| Compound | Space group | Case | Functional | Remark | Result | experiment |
|---|---|---|---|---|---|---|
| K2TiF6 | Fm-3m | - | r2SCAN | has imaginary modes; without LO-TO splitting | top optical phonon 608 cm-1 | K2TiF6 (trigonal, P-3m1): highest zone-centre phonon 614 cm⁻¹ (powder, Raman and INS) |
| K$_{2}$Se$_{2}$O$_{7}$ | C2/c | electrons as charge carriers | r2SCAN with spin–orbit coupling | - | Seebeck coefficient at 600 K (doping 1e+18 per cm³) -548 μV/K; Seebeck coefficient at 600 K (doping 1e+19 per cm³) -352 μV/K; Seebeck coefficient at 600 K (doping 1e+20 per cm³) -168 μV/K; Seebeck coefficient at 600 K (doping 1e+21 per cm³) -42 μV/K | - |
| ZnInAlTeSe$_{3}$ | P1 | - | r2SCAN+rVV10 and r2SCAN | signs depend on the cell's orientation | piezoelectric strain coefficient (d31) -0.4 pC/N; piezoelectric strain coefficient (d32) 0.0 pC/N; piezoelectric strain coefficient (d33) 0.3 pC/N; piezoelectric strain coefficient (d34) -0.3 pC/N; piezoelectric strain coefficient (d35) -0.8 pC/N; piezoelectric strain coefficient (d36) 4.4 pC/N | - |
| ordered Ba$_{0.5}$Sr$_{0.5}$Al$_{2}$O$_{4}$ | Imm2 | - | r2SCAN | - | highest polar longitudinal frequency 961 cm-1 | - |
| ordered LiTa$_{0.5}$Nb$_{0.5}$O$_{3}$ | P4mm | - | r2SCAN | - | largest Pockels coefficient 19.7 pm/V; largest n3r 163 pm/V; largest n3r over the permittivity along the field 8.18 pm/V | - |
| Cd2Sn2Sb3P | C2 | electrons | HSE06 with spin–orbit coupling | - | highest power factor over relaxation time (300 K) 1.9 ×10¹⁰ W/(m K² s); highest power factor over relaxation time (600 K) 8.0 ×10¹⁰ W/(m K² s); highest power factor over relaxation time (900 K) 21 ×10¹⁰ W/(m K² s) | - |
| Ag$_{2}$CdSiO$_{4}$ | I-4 | - | r2SCAN | - | static permittivity 30.7 | - |
| BaH$_{2}$SiP$_{4}$O$_{14}$ | P-1 | - | r2SCAN | - | nearest neighbours (H–O) 1.01 Å; nearest neighbours (P–O) 1.50 Å; nearest neighbours (Si–O) 1.75 Å; nearest neighbours (Ba–O) 2.69 Å | - |